Calculated properties

crystal & symmetry & functional & remark & result & observed \\
\hline
Kr & Im-3m & r²SCAN+D4 & - & E − E$_{fcc}$ 5.87 meV atom⁻¹ & - \\
Xe & P6$_3$/mmc & LDA (VWN) & doubtful: it includes the strain energy of another functional's geometry & E − E$_{fcc}$ -1.35 meV atom⁻¹ & - \\
hcp Pt & P63/mmc & HSE06 hybrid DFT & doubtful: differences from other cells or methods may come from unequal k-meshes, smearings or other settings & E − E$_{fcc}$ 31.98 meV atom⁻¹ & - \\
hcp Ni & P63/mmc & DFT (PBEsol) & - & E − E$_{fcc}$ 26.43 meV atom⁻¹; isotropic Poisson ratio (VRH) 0.327; polycrystalline P-wave velocity 6.067 km/s; shear sound speed (polycrystalline) 3.078 km/s; Debye temperature (elastic) 470.6 K & Ni (Fm-3m): Poisson's ratio = 0.31 (293 K), longitudinal speed of sound = 6.04 km/s (polycrystal, 295 K), transverse speed of sound = 3000 m/s (298 K); Ni (phase not stated): Debye temperature = 375 K (100 to 300 K, calorimetric, chosen to fit specific heat at 100-300 K) \\
Rn & Im-3m & DFT-LDA & - & E − E$_{fcc}$ 13.04 meV atom⁻¹ & - \\
body-centered cubic Rh & - & DFT-LDA & doubtful: it includes the strain energy of another functional's geometry & E − E$_{fcc}$ 412.2 meV atom⁻¹ & - \\
Ru & Im-3m & GFN1-xTB (tight binding) & - & E − E$_{fcc}$ 540.6 meV atom⁻¹ & - \\
hcp Ar & - & rVV10 & - & E − E$_{fcc}$ -0.01 meV atom⁻¹ & - \\